Calculated properties

Nb3Au (Pm-3n) by WC => near-Fermi-level density of states (DOS, window half-width ≈ 0.2 eV) 1.474 states/eV per atom
RbLiAgF6 (#163) by WC (remark: doubtful: it includes the strain energy of another functional's geometry) => ΔHf -1.8 eV atom⁻¹
MnGaGe (#129), +3.6% biaxial strain in (001), no Poisson relaxation by LDA+SOC => magnetic moment per atom 0.5 μ_B/atom [experiment: unstrained MnGaGe (P4/nmm): saturation moment per atom 0.5533 μB (4.2 K, saturation magnetization)]
PtS2O8 (#12) by rev-vdW-DF2 => computed direct band gap 1.936 eV
2H-VS2 (P63/mmc) by PBEsol+SOC (remark: doubtful: it includes the strain energy of another functional's geometry) => relative energy (octahedral 1T polymorph taken as zero) -6.26 meV atom⁻¹
V3Te2Se2 (C2/m), spins alternating (010) planes by DFT (r2SCAN) => volume 22 Å³ per atom
Sn2GeTe3 (#71) by DFT (PBEsol) => volume 29 Å³ per atom
VSCl (#12) by r2SCAN+D3(BJ) => distance from sulfur to the closest atom in its first coordination shell 2.271 angstrom, first-shell S bond distance (max.) 2.275 angstrom
Hg5STe4 (#44), under biaxial strain of +3% in the (010) plane by GAM => volume 39 Å³ per atom
Cr8N (#136) by hybrid DFT (HSE06) => near-Fermi-level density of states (DOS, window half-width ≈ 0.4 eV) 0.541 states/eV per atom
Mg2ZnAl (#194) by SOGGA => ΔHf 0.1 eV atom⁻¹
Au2AlBSe4 (#82) by hybrid DFT (HSE06) => ρ_calc 7.240 g/cm³, average nearest-neighbor distance ⟨dNN⟩ 2.251 angstrom, lattice parameter along the a axis 5.728 angstrom, c-axis lattice parameter 10.45 angstrom, mean distance between the gold site and the 4 closest atoms 2.612 angstrom
cubic mercury telluride (#216) by DFT (r2SCAN) => volume 36 Å³ per atom [experiment: volume 33.70 Å³/atom (diffraction)]
TiMnRu2 (#123) by DFT (r2SCAN) => magnetic moment per atom 0.8 μ_B/atom
RbInI4O12 (#5), under biaxial strain of +1% in the (001) plane by DFT (PBEsol) (remark: doubtful) => hole effective mass (harmonic mean over directions) 2.391 mₑ
Ni2CuAl (#123) by SCAN+rVV10 => near-Fermi-level density of states (DOS, window half-width ≈ 0.2 eV) 0.246 states/eV per atom, Fermi-surface average of vF 4.668 10⁵ m/s
C12H10N2Te2 (#1), at a pressure of 1.5 GPa by r2SCAN+D3(BJ) => lowest zone-center optical phonon frequency (negative if imaginary) 48.18 cm⁻¹
Au3InSb2 (#63) by DFT (r2SCAN) => volume 23 Å³ per atom
full-Heusler MnCo2Sb by hybrid DFT (HSE06) => near-Fermi-level density of states (DOS, window half-width ≈ 0.2 eV) 0.212 states/eV per atom, near-EF spin polarization 37.78 %, maximum spin magnetic moment on a single atom 3.879 μB
Sc2Ti6N (#225), uniaxial strain ε = -3% along [001] by PBEsol+DMFT => computed energy band gap 0.0 eV
AlCu6 (#12) by hybrid DFT (HSE06) => near-Fermi-level density of states (DOS, window half-width ≈ 0.2 eV) 0.227 states/eV per atom
PuGe2 (#15) by DFT (PBEsol) (remark: doubtful: the cell's symmetry or starting geometry may have kept it from a lower structure) => near-Fermi-level density of states (DOS, window half-width ≈ 0.4 eV) 2.082 states/eV per atom
Ag7Pb3 (#12), at a pressure of 5 GPa by hybrid DFT (HSE06) => computed energy band gap 0.0 eV
WMo3S6Se2 (#44), at a pressure of 1 GPa by r2SCAN+D3(BJ) => computed energy band gap 0.8 eV
B2 CoGa (Pm-3m), at 15 GPa by vdW-DF3-opt2 => volume 11 Å³ per atom [experiment: CoGa (Pm-3m) at ambient pressure: volume 11.92 Å³/atom (diffraction)]
S (P21/c), -2.4% uniaxial strain along [001] by PET-OMAD-S+D3(BJ) (machine-learned potential) => total energy per atom referenced to zero strain 0.655 meV atom⁻¹, stress along the uniaxial loading direction (positive for tension) -0.431 GPa
MoNbS4 (#187) by PBEsol+DMFT => long-time d-shell moment in the paramagnet (maximum over sites) 0.209 μB, largest instantaneous d-electron local moment 1.689 μB, mass enhancement m*/m 1.130
Fe4Co3NiB4 (Amm2) by DFT (r2SCAN) => magnetic moment per atom 1.1 μ_B/atom
La2GeBr2 (P-3m1) by r2SCAN+D3(BJ) (remark: doubtful) => hole effective mass (harmonic mean over directions) 0.964 mₑ
In2Al4As5Sb (#156), using the In2Al4P5Sb cell parameters by SCAN+rVV10 => hole effective mass (harmonic mean over directions) 0.248 mₑ
C8H8Br4 (#14) by HSEsol+SOC => computed energy band gap 4.5 eV
Sr2MnReO6 (#225), at a pressure of 16 GPa by AM05+SOC (remark: doubtful) => magnetic moment per atom 0.1 μ_B/atom [experiment: Sr2MnReO6 (double perovskite, P21/c) at ambient pressure: saturation moment per atom 0.28 μB (4.2 K, at 5 T)]